Simulation summary

Within HISS, K2GeF6 (Fm-3m) is found to have a calculated band gap of 10.00 eV. Within HSE06 hybrid DFT, the (110) surface of TaCu₂Zn₃ intermetallic (P4/mmm) (film thickness 8.0 Å) is found to have a calculated band gap of 0.00 eV. Within HSE06 hybrid DFT, the (0001) surface of Ag₈Cu intermetallic (P-31m) (film thickness 20.8 Å) is found to have a calculated band gap of 0.00 eV. The (001) surface of Au₂Al intermetallic (I4₁/amd) (film thickness 5.7 Å) was studied in v2-sregTM, where its calculated band gap equals 0.00 eV. Experimentally, bulk Au2Al (phase not stated) has a band gap of 0 eV (metallic, no gap). Within HSE06 hybrid DFT, the (001) surface of barium tin telluride BaSn₂Te₃ (C2/c) (film thickness 8.7 Å) is found to have a calculated band gap of 1.53 eV. Within HSE12, the (101) surface of Ni₄CuAl₅ intermetallic (P4/mmm) (film thickness 8.5 Å) is found to have a calculated band gap of 0.00 eV. The (110) surface of TiCoNiZn intermetallic (F-43m) (film thickness 10.2 Å) was studied in HISS, where its calculated band gap equals 0.00 eV. Cd₂Hg₃S₂Te₃(11-20) surface (R3m) (film thickness 4.4 Å) was studied in HSE06 hybrid DFT, where its calculated band gap equals 2.28 eV. Within MS-B86bl, the (0001) surface of MoPd₂ intermetallic (R-3m) (film thickness 13.5 Å) is found to have a calculated band gap of 0.00 eV. Within GGA-PBEsol, the (100) surface of MgAg₈In₂ intermetallic (C2/m) (film thickness 13.9 Å) is found to have a calculated band gap of 0.00 eV. Within HSE06 hybrid DFT, ordered Hf₀.₂Ti₀.₈C(110) surface (C2/m) (film thickness 8.8 Å) is found to have a calculated band gap of 0.00 eV. Within HSE06+D3(BJ), platinum ditelluride (C2/m) is found to have a calculated band gap of 0.00 eV. Experiment gives PtTe2 (layered 1T, P-3m1) a band gap of 0.5 eV (monolayer, scanning tunneling spectroscopy). Within HSE06 hybrid DFT, Sn₃GeRuP₄ (P1) is found to have a calculated band gap of 1.43 eV. The (110) surface of NbIrCuAl intermetallic (F-43m) (film thickness 4.3 Å) was studied in HSE06 hybrid DFT, where its calculated band gap equals 0.00 eV. B₄P₂AsSb (R3m) was studied in r2SCAN meta-GGA, where its calculated band gap equals 0.49 eV. BaSrSnO4 (Cmc21) was studied in MGGAC, where its calculated band gap equals 3.98 eV.